Calculations on the (001) surface plane of MgIn₈ (I4/mmm) (d_slab = 4.9 Å) with r²SCAN yield a surface formation energy of 0.4 J/m^2.

Calculations on neutral Ca on the Ga site (Ca_Ga) (8-fold site) in CaIrGa₃ (I4mm) (calculated in a cell of 25 atoms) with PBEsol yield an average outward breathing displacement of the defect's nearest neighbours of 0.098 Å and a maximum atomic displacement in the host lattice of 0.248 Å.

With r²SCAN, we obtain for Sn substituting for Nb in Nb4O5 (P42/nmc) (1 in 16) (remark: doubtful: a missing or small moment may come from starting with too little spin, or none) a density of states within about 0.4 eV of the Fermi energy of 0.280 states/eV per atom.

Calculations on the (100) surface plane of Ag₂SiSe₃ (Cmc2₁) (d_slab = 6.0 Å) with PBEsol yield an E_vac − E_VBM of 5.4 eV.

Calculations on Mo₃Co₃Al₂ (R32) with PBEsol yield a lowest zone-center optical phonon frequency (negative if imaginary) of 76.94 1/cm.

Calculations on the (100) surface plane of Hf₆MoAl (I4/mmm) (d_slab = 9.0 Å) with HSEsol (remark: doubtful: it includes the strain energy of another functional's geometry) yield a surface formation energy of 2.0 J/m^2.

With r²SCAN, we obtain for Zn substituting for Au in Au (Im-3m) (1 in 54) a substitution energy E_sub of -0.4 eV.

Experiment gives MgZn2O3 (alloy, P63mc) a band gap of 3.99 eV (film, optical transmission). Calculations on MgZn₂O₃ (P3̄m1) with HSE12 yield a calculated energy gap of 4.3 eV.

Calculations on the (100) surface of MgSc2Au2 (P4/mbm) (15.3 Å film) with r²SCAN yield a surface formation energy of 1.5 J/m^2.

Calculations on a Zn dopant on a Ge site (Zn_Ge) in L12 Ni₃Ge (Pm3̄m) (1 out of 8) with r²SCAN+SOC yield a density of states within about 0.4 eV of the Fermi energy of 0.769 states/eV per atom.

Calculations on a neutral native Te interstitial (Teᵢ) in Sc₃Te₄ (Pbam) (calculated in a cell of 28 atoms) with HSE06 yield a density of states within about 0.4 eV of the Fermi energy of 0.194 states/eV per atom.

With PET-OMat-S (machine-learned potential), we obtain for a neutral native Sr interstitial (Srᵢ) in SrCaAg₂ (Pmma) (32 atoms per supercell, pure elements as reference) a defect formation enthalpy ΔH_f of 2.3 eV.

With LDA, we obtain for the (001) surface plane of Ba₃SnCl₂ (Immm) (d_slab = 13.7 Å) an E_vac − E_CBM of 1.0 eV.

Experiment gives Ba2SiO4 (Pnma) a formation enthalpy of -544.8 kcal/mol. Calculations on orthorhombic barium orthosilicate (Pnma) with r²SCAN+rVV10 yield a ΔH_f of -3.3 eV/atom.

With r²SCAN+SOC, we obtain for Cu₃AsTe₄ (Pmn2₁) a density of states within about 0.4 eV of the Fermi energy of 0.383 states/eV per atom.

Calculations on a neutral native As interstitial (Asᵢ) in K₃NaCu₂As₂ (Pm) (calculated in a cell of 32 atoms) with AM05 (remark: doubtful: the moment doesn't fit the electron count, so bands are partly filled on this k-mesh) yield a net spin magnetic moment per cell of 0.509 μB and a max. atomic spin moment m_s of 0.076 μB.

Calculations on TaRuCu₂ (I4/mmm) with r²SCAN+rVV10 yield a density of states within about 0.4 eV of the Fermi energy of 0.358 states/eV per atom.

With HSE06, we obtain for Ti₃B₃N (Cmcm) a density of states within about 0.4 eV of the Fermi energy of 0.230 states/eV per atom.

With PBEsol, we obtain for Ta substituting for Nb in Ba2FeNbO6 (Fm-3m) (1 in 4) (remark: not the ground state) a net spin magnetic moment per cell of 20 μB and a max. atomic spin moment m_s of 3.975 μB.

Calculations on Sb substituting for Ca in CaRhF6 (R-3) (1 in 4) with PBEsol yield a density of states within about 0.4 eV of the Fermi energy of 0.586 states/eV per atom, a spin polarisation near the Fermi level of -50.60 %, a net spin magnetic moment per cell of 2.999 μB and a max. atomic spin moment m_s of 0.558 μB.

Calculations on Sc3Ir2Sn (P4/mmm) with PET-OMat-S (machine-learned potential) (remark: without LO-TO splitting) yield a highest phonon wavenumber at q = 0 (without LO–TO splitting) of 322 1/cm.

Calculations on a Cd dopant on a Hg site (Cd_Hg) in Mg₂HgSe₃ (Cc) (1 out of 6) with PBEsol+D3 (remark: doubtful: it includes the strain energy of another functional's geometry) yield a substitution energy E_sub of -0.7 eV.

Calculations on CdSbO₃ (R3) with r²SCAN yield a stiffness matrix element C33 of 141.9 GPa, a stiffness matrix element C44 of 29.49 GPa and a ν_VRH of 0.445.

Calculations on Ti₂Ta₂Ge₃Si₅ (C2) with r²SCAN+SOC yield a density of states within about 0.4 eV of the Fermi energy of 0.297 states/eV per atom.